hexagonal molybdenum ditelluride, vanadium-on-Mo substitution, 1 in 8; DFT-LDA (remark: doubtful: the moment doesn't fit the electron count, so bands are partly filled on this k-mesh); M_tot per cell 0.653 μB; largest local magnetic moment (spin contribution) 0.395 μB
MgB7 in Imma, Y substituting for Mg (12-fold site), 1 in 4; r2SCAN meta-GGA; a-axis length 6.024 Å; lattice constant b 10.85 Å; cell parameter along the c axis 8.112 Å; mean distance between the dopant and its 12 nearest neighbours 2.461 Å; volumetric strain based on volume per atom 5.263 %
Al₆La₂Pd(101̄0) surface in P3̄m1, 21.0 Å film; TASK; work function Φ 2.6 eV
Al₄CoNi₂Pt in I4/mmm, neutral Pt antisite on the Ni site (Pt_Ni), 32-atom cell, from the pure elements; DFT (PBEsol); defect formation enthalpy ΔHf -0.6 eV
GeILa in P3̄m1, neutral missing Ge atom (v_Ge), 24-atom cell, from the pure elements; r²SCAN-L (remark: doubtful: it includes the strain energy of another functional's geometry); defect formation enthalpy ΔHf 0.3 eV
Ba₄InMg in P4/mmm; DFT (PBEsol); D(E) averaged from about 0.4 eV below to about 0.4 eV above EF 1.054 states/eV per atom
BiInSe₃(100) surface in Pnma, 9.8 Å film; HSE06 hybrid DFT; calculated E_gap 1.4 eV [experiment: BiInSe3 (alloy, R-3m): band gap = 0.85 eV (film, optical)]
In3AlP2As2 in Cmm2, S substituting for As, 1 in 8; r2SCAN meta-GGA; a-axis length 8.307 Å; lattice constant b 8.341 Å; cell parameter along the c axis 5.917 Å; mean distance between the dopant and its 4 nearest neighbours 2.600 Å; volumetric strain based on volume per atom 0.253 %
strontium carbonate(010) surface in P2₁/m, 7.6 Å film; r2SCAN meta-GGA; specific surface energy 0.8 J m-2
MgBi2 in C2/m, neutral Bi vacancy (12-fold site), 36-atom cell, Bi-rich; HSE06 hybrid DFT (remark: doubtful: it includes the strain energy of another functional's geometry); defect formation enthalpy ΔHf 0.2 eV
ScTiAl6 in P4/mmm, Ga substituting for Al (next to 8 Al, 2 Sc and 2 Ti), 1 in 24; r2SCAN meta-GGA; a-axis length 4.022 Å; cell parameter along the c axis 8.022 Å; mean distance between the dopant and its 12 nearest neighbours 2.843 Å; volumetric strain based on volume per atom -0.142 %
Pu₃Si₂ in P4/mbm, Ga-on-Si substitution (Ga_Si), 1 in 12; BEEF-vdW (remark: doubtful: it includes the strain energy of another functional's geometry); substitution energy E_sub 0.5 eV
Ni₃Ru₅(112̄0) surface in P6̄m2, 6.6 Å film; HSE06 hybrid DFT; calculated E_gap 0.0 eV
AsGa₆P₂Sb₃ in P1, neutral missing Ga atom (v_Ga) (site 3 of 6), 24-atom cell; r2SCAN meta-GGA; mean outward relaxation of the nearest neighbours around the defect -0.188 Å; greatest distance moved by any host atom 0.335 Å
HfZrGe2As2 in P4mm, Si substituting for As (5-fold site), 1 in 8; r2SCAN meta-GGA; a-axis length 3.661 Å; cell parameter along the c axis 8.345 Å; mean distance between the dopant and its 5 nearest neighbours 2.822 Å; volumetric strain based on volume per atom -0.305 %
IrCo4Cu3Al8 in Pmm2, Li substituting for Cu (next to 8 Al, 5 Cu and 1 Ir), 1 in 6; HSE03; D(E) averaged from about 0.4 eV below to about 0.4 eV above EF 0.227 states/eV per atom; spin polarization near the Fermi level 1.66 %; M_tot per cell 6.734 μB; largest local magnetic moment (spin contribution) 1.319 μB
AsGa₃P₂ in P6₃mc, Cd-on-Ga substitution (Cd_Ga) (next to 1 As and 3 P), 1 in 24; r2SCAN meta-GGA; a-axis length 3.898 Å; cell parameter along the c axis 19.37 Å; mean distance between the dopant and its 4 nearest neighbours 2.511 Å; volumetric strain based on volume per atom 0.862 %
O₆SnSr₂Zr(010) surface in P2₁/c, 5.8 Å film; r2SCAN meta-GGA; specific surface energy 1.3 J m-2
HfPt₂S₁₀Sn₂ in P3m1, Al-on-Sn substitution (Al_Sn) (site 1 of 2), 1 in 6; GAM (remark: doubtful: it includes the strain energy of another functional's geometry); substitution energy E_sub 0.8 eV
FeIr₂NiTa₂Zn₂ in P4̄m2; BEEF-vdW; D(E) averaged from about 0.4 eV below to about 0.4 eV above EF 0.472 states/eV per atom
Ge₂Si₇Sn₃ in Cm; HSE06 hybrid DFT; ΔHf 0.1 eV per atom
GaIn₄Mg₂ in P1, Zn-on-In substitution (Zn_In) (site 8 of 8), 1 in 16; r2SCAN meta-GGA; D(E) averaged from about 0.4 eV below to about 0.4 eV above EF 0.384 states/eV per atom
Au₂ScSi(110) surface in Cmcm, 11.1 Å film; r²SCAN+SOC (remark: doubtful: it includes the strain energy of another functional's geometry); specific surface energy 1.5 J m-2
CdCs₂K₂P₂ in R3̄m; SOGGA; electron effective mass 0.29 m_e